| Formula | Symmetry | Case | Method | Remark | Result | observed |
|---|---|---|---|---|---|---|
| C<sub>3</sub>Ge<sub>4</sub>Si<sub>3</sub>Sn<sub>2</sub> | No. 1 | - | PBEsol | doubtful: it relaxed to a cell whose proportions differ from the given one's by over 8% | formation energy 0.6 eV/atom | - |
| β-lithium aluminide | - | +2.25% biaxial strain in the (110) plane | r²SCAN | - | calculated band gap 0.0 eV | unstrained LiAl (NaTl type, Fd-3m): band gap = 0 eV (metallic, no gap) |
| Al<sub>8</sub>YZr<sub>3</sub> | No. 156 | - | r²SCAN | - | phonon-limited resistivity at 300 K 32 μΩ cm | - |
| Au<sub>2</sub>BaSn | No. 166 | - | HSE06 | - | lowest optical phonon at the zone centre (negative if imaginary) 51.55 cm⁻¹ | - |
| γ′-Co<sub>3</sub>Ta | - | +0.8% biaxial strain in the (111) plane | PET-MAD-S 1.6 (machine-learned potential) | - | volume 12 Å³/atom | unstrained Co3Ta (Pm-3m): volume = 12.36 Å³/atom (diffraction) |
| chalcopyrite GaP<sub>0.5</sub>As<sub>0.5</sub> | - | - | PET-OMat-S+D3(BJ) (machine-learned potential) | - | volume 21 Å³/atom | - |
| Cd5S3SeTe | R3m | - | r²SCANh | - | volume 28 Å³/atom | - |
| AlAsLaP | No. 115 | - | PET-OMAD-S (machine-learned potential) | without LO-TO splitting | highest zone-center phonon frequency 375 cm-1 | - |
| CaCu<sub>2</sub>InS<sub>4</sub> | No. 121 | - | BEEF-vdW | - | formation energy -0.8 eV/atom | - |
| tetragonal rutile tin dioxide | - | -1.2% biaxial strain in the (100) plane | r²SCAN | - | energy relative to the unstrained cell 3.153 meV/atom; mean in-plane stress, positive in tension -3.468 GPa | - |
| KN<sub>3</sub> (potassium azide) | No. 166 | - | GW (G0W0@HSE06) | - | calculated band gap 7.4 eV | - |
| CsN<sub>4</sub>RbV<sub>2</sub> | No. 216 | - | PBEsol | - | volume 18 Å³/atom | - |
| AlZn<sub>3</sub> | No. 139 | - | LDA | without LO-TO splitting | highest zone-center phonon frequency 285 cm-1 | - |
| Bi<sub>2</sub>O<sub>2</sub>Se (bismuth oxyselenide) | No. 139 | - | PBEsol | - | lowest optical phonon at the zone centre (negative if imaginary) 55.55 cm⁻¹; mean lattice thermal conductivity at 300 K 2.768 W/(m K); lattice thermal conductivity across the c axis at 300 K 3.356 W/(m K); lattice thermal conductivity along the c axis at 300 K 1.593 W/(m K); mean lattice thermal conductivity at 300 K with a single isotope of each element 2.790 W/(m K) | thermal conductivity = 1 W/(m K) (polycrystal, 295 K, measured total), thermal conductivity = 1.74 W/(m K) (single crystal, in the basal plane, 300 K, frequency-domain thermoreflectance), thermal conductivity = 0.92 W/(m K) (single crystal, along c, 300 K, frequency-domain thermoreflectance) |
| TiS (titanium monosulfide) | No. 187 | +1.5% shear strain between [1-100] and [0001] | r²SCAN | - | mean distance to the nearest neighbour 2.459 Å; shortest distance from S to its first shell of neighbours 2.459 Å; longest distance from S to its first shell of neighbours 2.495 Å | - |
| I<sub>6</sub>MnPb<sub>2</sub> | No. 162 | - | HLE17 | - | hole mass (harmonic mean over directions) 0.773 m_e; largest spin moment on one atom 4.560 μB | - |
| GaPdY<sub>2</sub> | No. 123 | - | HSE06 | doubtful: it includes the strain energy of another functional's geometry | formation energy -0.9 eV/atom | - |
| GeSi8C | R3m | at 4 GPa | r²SCAN | - | change in volume -3.618 % | - |
| BiLiRb<sub>2</sub> | No. 63 | +2% biaxial strain in the (001) plane | HSE06 | without LO-TO splitting | highest zone-center phonon frequency 403 cm-1 | - |
| Hf<sub>3</sub>InMn<sub>2</sub> | No. 65 | - | PBEsol | - | volume 17 Å³/atom | - |
| Sc2AsPSe8 | C2 | - | SevenNet-0+D3(BJ) (machine-learned potential) | - | lowest optical phonon at the zone centre (negative if imaginary) 33.42 cm⁻¹ | - |
| As<sub>4</sub>Ga<sub>2</sub>SnZn | No. 121 | on the lattice of CdGa2SnAs4 | r²SCAN0 | - | calculated smallest direct gap 1.352 eV | - |
| AlTa<sub>2</sub>Zr<sub>3</sub> | No. 65 | - | MS-PBEl | - | volume 20 Å³/atom | - |
| Zn3SSe2 | I-4m2 | - | HSE06 | - | volume 22 Å³/atom | - |
| GaSc<sub>2</sub>Zr | No. 47 | - | PET-OMat-S (machine-learned potential) | - | formation energy -0.2 eV/atom | - |
| Mg2SeTe | P-4m2 | - | r²SCAN | - | calculated smallest direct gap 2.534 eV | - |
| B<sub>2</sub>PSb | No. 160 | - | PBEsol | - | formation energy 0.1 eV/atom | - |
| Au | R-3m | - | r²SCAN+SOC | doubtful: it includes the strain energy of another functional's geometry | energy relative to the fcc structure 0.32 meV/atom | - |
| BaISe | No. 71 | on the lattice of BaTeI | r²SCAN0 | - | calculated smallest direct gap 3.977 eV | - |
| Sr2HfSe4 | I4/mmm | - | HSE12 | - | calculated band gap 1.1 eV | - |
| Cs<sub>2</sub>F<sub>4</sub>Nb | No. 139 | - | HSE06 | - | volume 21 Å³/atom | - |
| BaAg2PtAu | I4mm | - | r²SCAN+SOC | - | volume 23 Å³/atom | - |